compound; space group; case; theory; remark; result; expt.
Na2UO3; C2/m; (010) slab, 5.1 Å film; optB86b-vdW+U+SOC; doubtful: it includes the strain energy of another functional's geometry; surface energy 1.48 J/m2; -
TaCo5Al4; P4/mmm; -; HSE06; -; theoretical band gap E_g 0.00 eV; -
A15 V3Ir; Pm-3n; -; r2SCAN; -; a-axis lattice constant 4.756 Å; a = 4.785 Å (Cr3Si type)
Mg6Ga5Al; Immm; (001) slab, 6.4 Å film; SCAN+rVV10; -; work function Φ 3.86 eV; -
In2GaAl3As6; P1; Tl substitutional on Ga, 1 in 4; PET-MAD-S 1.6 (machine-learned potential); -; energy of substitution 1.05 eV; -
MnSbO4; P2/c; -; r2SCAN; -; "Γ-point frequency of the computational cell's topmost phonon branch 732.1 cm-1; largest on-site spin moment 3.463 μ_B"; -
fluorite-type PtSn2; -; (311) slab, 9.7 Å film; LDA; -; work function Φ 4.71 eV; -
Fe5Sn; P-3m1; (10-10) slab, 14.2 Å film; PBEsol; -; work function Φ 4.21 eV; -
Ca3Cu2Zn2P4; P-3m1; Sb substituting for P (3-fold site), 1 in 12; LDA; doubtful: it includes the strain energy of another functional's geometry; energy of substitution 1.11 eV; -
Cu3Sn; Pm-3m; (111) slab, 4.4 Å film; r2SCAN; -; theoretical band gap E_g 0.00 eV; bulk Cu3Sn (phase not stated): band gap = 0 eV (a metal, no gap)
ordered Mg0.4Hg0.6S0.2Se0.8; Cm; -; TASK; -; median photon energy of the optical transitions 4.895 eV; -
Mg3Lu4Co2; P2/m; -; r2SCAN; -; theoretical band gap E_g 0.00 eV; -
MAX-phase Nb2GaC; -; Pb substitutional on Nb, 1 in 16; r2SCAN; -; density of states N(E) averaged over approximately E_F ± 0.4 eV 0.418 states/eV per atom; -
BiTaO4; Cm; (010) slab, 5.9 Å film; WC; -; VBM depth below vacuum 5.36 eV; -
Y3SnTe2; Immm; -; r2SCAN+SOC; -; density of states N(E) averaged over approximately E_F ± 0.4 eV 0.328 states/eV per atom; -
Ga2Al3N4P; I-4m2; As substituting for N (next to 4 Al), 1 in 20; B3PW91; -; "theoretical widest DOS gap near the Fermi level E_F 1.161 eV; theoretical energy gap between occupied and unoccupied states 1.161 eV"; -
ordered Mg0.25Cd0.5Zn0.25Se; P-42m; neutral vacancy on the Mg sublattice, 32-atom cell; mBEEF; doubtful: the moment doesn't fit the electron count, so bands are partly filled on this k-mesh; "theoretical widest DOS gap near the Fermi level E_F 1.709 eV; theoretical energy gap between occupied and unoccupied states 0.000 eV"; -
Co3NiCu2; P-6m2; (11-20) slab, 3.7 Å film; r2SCAN; -; surface energy 2.27 J/m2; -
TiVPtSe6; Cm; nanosheet, 2 layers; HSE06+D3(BJ); doubtful: the run may have ended in a false, metastable or unconverged electronic or spin state; work function Φ 5.72 eV; -
Ca2SnS3O; Pmc21; -; r2SCAN; -; reciprocal of the direction-averaged inverse hole effective mass 0.775 m_0; -
Ag3AsSe4; Pmn2_1; (100) slab, 8.0 Å film; r2SCAN; -; "mean NN distance 2.454 Å; geometric slab thickness excluding atomic radii 7.276 Å; shortest interatomic distance 2.394 Å"; -
TaNb2; I4/mmm; (001) slab, 14.8 Å film; r2SCAN+SOC; -; theoretical band gap E_g 0.00 eV; -
CoAl5; P-3m1; Pb substituting for Al (site 2 of 3), 1 in 20; HSE06; doubtful: the run may have ended in a false, metastable or unconverged electronic or spin state; "spin polarization near E_F -8.85 %; net magnetic moment of the simulation cell (spin only) 4.067 μ_B; largest on-site spin moment 1.431 μ_B"; -
Ti2S3; R-3; Cl substituting for S, 1 in 18; r2SCAN; -; energy of substitution 0.05 eV; -
DyAgPb; P6_3mc; -; PET-OMat-S (machine-learned potential); -; average volume per atom 25.2 Å3/atom; -
Sc3AsTe; P2_1/m; In substitutional on Sc (12-fold site), 1 in 18; optB88-vdW; doubtful: it includes the strain energy of another functional's geometry; energy of substitution 0.71 eV; -
SrCuBiS3; P2_1/m; (001) slab, 8.4 Å film; HSE06; -; electron affinity χ 2.82 eV; -
GaB2P3; Imm2; (100) slab, 10.1 Å film; r2SCAN+SOC; doubtful: it includes the strain energy of another functional's geometry; surface energy 1.18 J/m2; -
K2Cd2STe2; C2/m; -; r2SCAN; -; electron band mass 0.22 m_0; -
Sr2Ir3AuGa4; C222; Al substituting for Ga (site 1 of 3), 1 in 12; BEEF-vdW; -; density of states N(E) averaged over approximately E_F ± 0.4 eV 0.485 states/eV per atom; -
scheelite-type LuPO4; -; -; HSE06; -; average volume per atom 10.5 Å3/atom; LuPO4 (I41/amd): volume = 11.44 Å³/atom (298 K, diffraction)
HfZrTi2S4Se4; C2/m; -; HSE06+D3(BJ); doubtful: the gap is so narrow that the bands may be inverted; reciprocal of the direction-averaged inverse hole effective mass 0.216 m_0; -